When PbGe7 (P-4m2) is calculated with LDA, the c$_{33}$ is 106.3 GPa, the c$_{44}$ is 50.37 GPa, the ν$_H$ is 0.227, the polycrystalline longitudinal elastic wave velocity v$_l$ is 4.371 km s⁻¹, the aggregate shear-wave velocity V$_S$ is 2.597 km s⁻¹ and the θ$_D$ from elastic constants is 298.4 K.

When Al$_4$NAs$_2$Sb (I$\bar{4}$) is calculated with GGA-PBEsol (remark: without LO-TO splitting), the maximum zone-center phonon frequency (no LO-TO splitting) is 555 1/cm.

When KTlHfF6 (P312) is calculated with LDA, the electron band mass is 1.18 m0.

We ran GGA-PBEsol on Hf$_3$P$_4$ (I$\bar{4}$3d) and found that its wavenumber of the lowest-lying optical phonon at the Brillouin zone centre (negative if imaginary) is 80.27 1/cm.

We ran GGA-PBEsol on Cu$_2$AlBSe$_4$ (I$\bar{4}$) (+3% uniaxial strain along [001], other dimensions held) and found that its strain-induced change in total energy is 6.275 meV atom⁻¹ and its uniaxial stress (tension positive) is 3.507 GPa.

When RbLiZrF$_6$ (P312) is calculated with GGA-PBEsol, the bulk modulus B is 24 GPa.

When In3AlAs4 (P3m1) (+1.5% biaxial strain in the (0001) plane) is calculated with LDA, the wavenumber of the lowest-lying optical phonon at the Brillouin zone centre (negative if imaginary) is 36.57 1/cm.

When ordered Hg$_{0.25}$Cd$_{0.75}$Se$_{0.5}$Te$_{0.5}$ (Cmm2) is calculated with PBEsol+D3, the volume is 29.3 A^3/atom.

We ran HISS on L12 zirconium trialuminide (at 6 GPa) (remark: without LO-TO splitting) and found that its maximum zone-center phonon frequency (no LO-TO splitting) is 366 1/cm.

In the lab, unstrained ZrS3 (P21/m) shows a band gap of 1.91 eV. When ZrS3 (P21/m) (+2.25% uniaxial strain along [100], other dimensions held) is calculated with HSE06+D3(BJ), the theoretical band gap is 1.95 eV.

As measured, TiAl2 (Cmmm) has a = 3.959, b = 12.094, c = 4.032 Å (diffraction, on the paper's own axes). As measured, TiAl2 (I41/amd) has a density of 3.512 g/cm³ (X-ray density). When h-TiAl$_2$ is calculated with r²SCAN, the unit-cell parameter a is 3.914 angstrom, the b is 12.08 angstrom, the cell parameter along the c axis is 3.990 angstrom, the ρ is 3.587 g cm⁻³, the average distance from each atom to its closest neighbor is 2.720 angstrom and the minimum first-shell coordination distance d$_{min}$ of Ti is 2.720 angstrom.

When SnSi$_2$Ge$_3$ (Cm) is calculated with r²SCAN, the directionally averaged hole effective mass (harmonic mean) is 0.113 m0.

When TiNi$_5$Al$_4$ (P4/mmm) is calculated with GGA-PBEsol, the mean density of states in a window of roughly ±0.2 eV centred on E$_F$ is 0.671 states/eV per atom.

When Mg$_3$CuAl$_3$Si$_2$ (P$\bar{6}$2m) is calculated with PET-OMat-S (machine-learned potential), the c$_{44}$ is 39.43 GPa, the ν$_H$ is 0.268, the polycrystalline longitudinal elastic wave velocity v$_l$ is 6.595 km s⁻¹, the aggregate shear-wave velocity V$_S$ is 3.715 km s⁻¹ and the θ$_D$ from elastic constants is 477.9 K.

We ran HSEsol+SOC on Ba$_2$Mn$_2$FeCoP$_4$ (C222) and found that its volume is 17.2 A^3/atom.

We ran r²SCAN+SOC on ordered ZnGaSnSb$_{2.5}$As$_{0.5}$ (C2) and found that its ΔH$_f$ is -0.13 eV/atom.

We ran SevenNet-0 (machine-learned potential) on K3RbZnAs2 (R3m) and found that its bulk modulus B is 14 GPa.

When Cu2MnGeS4 (I-4) is calculated with r²SCAN+rVV10, the ΔH$_f$ is -0.66 eV/atom.

We ran HSE06 on BeZn$_3$S$_4$ (P$\bar{4}$3m) (+0.8% uniaxial strain along [001]) and found that its theoretical min. direct gap is 3.994 eV.

When YAg$_3$P (P4mm) is calculated with mBEEF, the theoretical band gap is 0.00 eV.

When Y$_2$PdAg (Fm$\bar{3}$m) is calculated with MACE-MPA-0 (machine-learned potential), the wavenumber of the lowest-lying optical phonon at the Brillouin zone centre (negative if imaginary) is 40.45 1/cm.

When NbAgNi$_4$ (F$\bar{4}$3m) is calculated with LDA, the ΔH$_f$ is -0.20 eV/atom.

When KAlSe$_2$ (C2) is calculated with GGA-PBEsol (remark: without LO-TO splitting), the maximum zone-center phonon frequency (no LO-TO splitting) is 442 1/cm.

We ran PET-MAD-S 1.6+D3(BJ) (machine-learned potential) on Ba$_2$YAuO$_6$ (Fm$\bar{3}$m) and found that its volume is 14.7 A^3/atom.